First-principles data

HgInGa₄Se₈ (P4̄2m), +0.5% biaxial strain in the (001) plane by WC -> theoretical band gap Eg 0.00 eV
AgTlO₂ (R3̄m) by LDA -> theoretical band gap Eg 0.00 eV
Ca₂RhZnO₆ (C2/m) by HSE06 -> theoretical band gap Eg 0.83 eV
B2 CoGa (Pm-3m), +1.2% uniaxial strain along [001] by PBEsol -> theoretical band gap Eg 0.00 eV
Cu₂GeS₃ (Imm2), +4.5% biaxial strain in the (100) plane by HSE06 (remark: doubtful) -> theoretical band gap Eg 0.73 eV [experiment: unstrained Cu2GeS3 (Cc): band gap = 1.59 eV (exciton photoluminescence)]
M-type LuTaO₄, +1% biaxial strain in the (001) plane by WC -> theoretical band gap Eg 4.02 eV
Sn₂MnSe₃S₃ (Cm), +1.5% biaxial strain in the (001) plane, other dimensions held by HISS -> theoretical band gap Eg 0.20 eV
MoCl6 (P-31m), at 1 GPa by RS-DDH -> theoretical band gap Eg 1.99 eV
A15 V₃Co, -1% biaxial strain in the (110) plane by r2SCAN -> theoretical band gap Eg 0.00 eV
Al8N2AsP3Sb2 (C2), on the lattice of Ga8N2AsP3Sb2 by evGW0@PBEsol -> theoretical band gap Eg 1.48 eV
Kr (Im-3m) by HSE06+D3 -> theoretical band gap Eg 8.64 eV [experiment: Kr (Fm-3m): band gap = 11.59 eV]
ordered Ga₀.₈₇₅Al₀.₁₂₅As₀.₂₅Sb₀.₇₅ (Pm), +2.4% biaxial strain in the (001) plane by r2SCAN -> theoretical band gap Eg 0.00 eV
ordered Ga₀.₅In₀.₅P₀.₅As₀.₅ (Pmm2) by GW (G₀W₀@HSE06) -> theoretical band gap Eg 1.36 eV
AgCu2S2O10 (C2/m) by N12 -> theoretical band gap Eg 0.00 eV
SeO₃ (P4̄2₁c), at 4 GPa by evGW0@r2SCAN -> theoretical band gap Eg 5.53 eV
ordered Al₂Te₀.₅Se₂.₅ (C2) by LDA -> theoretical band gap Eg 0.89 eV